Simulation summary

formula & space group & case & method & remark & result & expt. \\
\hline
monoclinic gallium iodide (GaI2) & C2 & - & HSE06 & - & calculated maximum bandgap in the neighbourhood of the Fermi energy 3.472 eV; calculated highest occupied to lowest unoccupied eigenvalue gap 3.472 eV & - \\
tetragonal Cd2SnSiAs4 & I-4 & Ta at the Sn position, 1/4 substitution & HSE06 & doubtful & calculated maximum bandgap in the neighbourhood of the Fermi energy 0.606 eV & - \\
Ba2Cu2SSe2 & C2/m & neutral Se-on-S antisite, 28-atom cell & HSE06 & - & calculated maximum bandgap in the neighbourhood of the Fermi energy 1.988 eV; calculated highest occupied to lowest unoccupied eigenvalue gap 1.988 eV & - \\
H4MnAs3NS6 & R3 & O substituting for N, 1 in 4 & r2SCAN+rVV10 & - & calculated maximum bandgap in the neighbourhood of the Fermi energy 1.582 eV; calculated highest occupied to lowest unoccupied eigenvalue gap 0.000 eV & undoped H4MnAs3NS6 (R3): band gap = 2.08 eV (optical absorption edge) \\
chalcopyrite AgInS2 & I-42d & - & mTASK & - & calculated maximum bandgap in the neighbourhood of the Fermi energy 1.778 eV; calculated highest occupied to lowest unoccupied eigenvalue gap 1.778 eV & band gap = 1.9 eV (chalcopyrite) \\
monoclinic rubidium actinium lanthanum sulfide (Rb2AcLaS4) & P2/m & Sb at the S position (next to 2 Ac, 1 La and 3 Rb), 1/16 substitution & HSE06 & - & calculated maximum bandgap in the neighbourhood of the Fermi energy 1.360 eV; calculated highest occupied to lowest unoccupied eigenvalue gap 0.979 eV; total magnetic moment per cell 1 μB; largest atomic spin magnetic moment 0.545 μB & - \\
triclinic TlMo2O2Cl7 & P-1 & neutral native Mo interstitial, 24-atom host supercell & LDA & - & calculated maximum bandgap in the neighbourhood of the Fermi energy 0.693 eV; calculated highest occupied to lowest unoccupied eigenvalue gap 0.024 eV & - \\
WMo3Se8 & P-6m2 & - & DD-RSH-CAM & - & calculated maximum bandgap in the neighbourhood of the Fermi energy 1.338 eV; calculated highest occupied to lowest unoccupied eigenvalue gap 1.338 eV & - \\
CdHgZnS3 & Pmm2 & In substituting for Zn (site 2 of 2), 1 in 4 & HSE06 & - & calculated maximum bandgap in the neighbourhood of the Fermi energy 1.381 eV; calculated highest occupied to lowest unoccupied eigenvalue gap 0.000 eV & - \\
monoclinic K2TeBr4I2 & C2/m & neutral K vacancy, 36-atom host supercell & SOGGA & - & calculated maximum bandgap in the neighbourhood of the Fermi energy 1.806 eV; calculated highest occupied to lowest unoccupied eigenvalue gap 0.000 eV & - \\
monoclinic Mg2Cd5STe6 & Cm & - & GW (G0W0@PBEsol) & - & calculated maximum bandgap in the neighbourhood of the Fermi energy 1.515 eV; calculated highest occupied to lowest unoccupied eigenvalue gap 1.515 eV & - \\
monoclinic yttrium scandium indium nitride (YSc4In3N8) & C2/m & neutral N vacancy (next to 2 In, 2 Sc and 2 Y), 32-atom host supercell & HSE06 & - & calculated maximum bandgap in the neighbourhood of the Fermi energy 0.329 eV; calculated highest occupied to lowest unoccupied eigenvalue gap 0.000 eV & - \\